Formula	Space group	Case	lab value	Theory	Remark	Atomic volume [Å^3/atom]
PdNiPtSi2	Pmc21	ε_biax = -1.2% in the (100) plane	-	DFT (PBEsol)	-	13
indium bismuthide (InBi)	P-6m2	-	InBi (P4/nmm): volume 29.88 Å³/atom (diffraction)	PET-OMAD-S (machine-learned potential)	doubtful: it relaxed to a cell whose proportions differ from the given one's by over 8%	28
Fe2Co4AlSi	P4/nmm	-	-	DFT (PBEsol)	-	11
strontium peroxide (SrO2)	I4/mmm	under an applied pressure of 6 GPa	SrO2 (I4/mmm) at ambient pressure: volume 13.76 Å³/atom (diffraction)	HSE06 hybrid DFT	-	13
ZrSnSe2S2	P-4	+0.8% biaxial strain in the (110) plane	-	DFT (PBEsol)	-	29
WNi2	C2/m	-	-	HISS	-	12
Ta2IrAl5	C2/m	+3.6% uniaxial strain along [010]	-	PET-OMat-S (machine-learned potential)	-	16
Mo2TaNbAs6	Cm	-	-	PET-MAD-S 1.6 (machine-learned potential)	-	19
TaTiNb5Pd	Immm	-2.4% axial strain in the [100] direction	-	DFT (PBEsol)	-	17
ZnSnP14	Pnma	+3% uniaxial strain along [010]	-	r2SCAN meta-GGA	-	21
H6SeSBr2	R3m	ε_biax = -0.5% in the (0001) plane	-	rev-vdW-DF2	-	16
Ti3C2N	Immm	under an applied pressure of 3 GPa	-	PET-OMat-S (machine-learned potential)	-	10
Mn3CP	Cmcm	-	-	DFT (PBEsol)	-	10
KLi2Ag3O6	C2/m	-	-	DFT (PBEsol)	-	13
PdCu2	C2/m	under an applied pressure of 16 GPa	-	r2SCAN meta-GGA	-	12
BaPtBiO6	P312	-	-	DFT (PBEsol)	-	16